DFT results

1. V4CN3 [Pm-3m], at 7.5 GPa: PET-OMat-S (machine-learned potential) longitudinal sound velocity v_l (polycrystalline) 9.380 km s⁻¹, transverse acoustic velocity v_T in polycrystalline form 4.988 km s⁻¹, Debye temperature from elastic wave velocities 808.7 K
2. NbTiCSi [P4/mmm], at 4.5 GPa: DFT (PBE) density of electronic states g(E) within roughly 0.2 eV on either side of the Fermi level 0.436 states/eV per atom, ⟨v_F⟩ 4.906 10⁵ m/s
3. YSc2InN4 [I-4m2]: DFT-LDA (remark: doubtful: it includes the strain energy of another functional's geometry) enthalpy of formation -1.7 eV per atom
4. cubic SrTiO3 [Pm-3m]: HSE06 hybrid DFT calculated E_g (direct) 3.699 eV [experimental value: smallest direct gap 3.77 eV (cubic perovskite, single crystal, 300 K, spectroscopic ellipsometry)]
5. YScGa2N4 [P4/mmm]: PET-OMAD-S (machine-learned potential) (remark: without LO-TO splitting) top zone-centre optical mode 669 cm⁻¹
6. Cs2YAsSe [P-6m2], under biaxial strain of +1% in the (0001) plane: DFT-LDA lattice parameter along the a axis 4.721 Å, unit-cell edge length c 10.35 Å, crystallographic density D_x 4.229 g/cc, average nearest-neighbour interatomic distance 3.090 Å, shortest As–neighbor distance in the first coordination shell 2.726 Å, largest As–ligand distance in the first coordination shell 2.726 Å
7. D022 VPt3 [I4/mmm], -3% uniaxial strain along [110], other dimensions held: optB88-vdW density of electronic states g(E) within roughly 0.2 eV on either side of the Fermi level 0.861 states/eV per atom, ⟨v_F⟩ 3.353 10⁵ m/s, spin polarization near E_F 26.72 %, highest spin moment of any atom 0.550 Bohr magnetons [experimental value: unstrained VPt3 (phase not stated): ordered moment 1 μB (for V, 1.7 K, atomically ordered)]
8. Zn4WO7 [F-43m]: DFT (PBEsol) (remark: without LO-TO splitting) top zone-centre optical mode 801 cm⁻¹
9. wurtzite GaAs [P63mc]: GW (G0W0@LDA) calculated E_gap 1.0 eV [experimental value: GaAs (ZnS type, F-43m): band gap 1.35 eV (298 K)]
10. YIn2N3 [C2/c], under biaxial strain of -4.5% in the (001) plane: r2SCAN meta-GGA (remark: doubtful) hole effective mass m_h* harmonically averaged over directions 0.707 mₑ
11. h-ScN [P63/mmc]: DFT (PBE) volume per atom 14 A^3/atom [experimental value: ScN (Fm-3m): volume 10.94 Å³/atom (diffraction)]
12. In6AlAs7 [Cm], +0.8% uniaxial strain along [100]: r2SCAN meta-GGA largest In–ligand distance in the first coordination shell 2.660 Å, mean lateral strain ε_lat -0.268 %
13. GaAlO3 [R3m]: DFT (PBE) volume per atom 11 A^3/atom
14. ordered WGe0.5Si1.5 [Amm2]: DFT (PBEsol) largest Si–ligand distance in the first coordination shell 2.697 Å
15. CuV2As2O10 [P21/c]: PBE+U lattice parameter along the a axis 6.706 Å, b-axis lattice constant 7.691 Å, unit-cell edge length c 7.388 Å, β (conventional cell) 90.80 degrees
16. ordered Cd0.5Mg0.5S [R3m]: DFT (PBE) calculated E_g (direct) 2.002 eV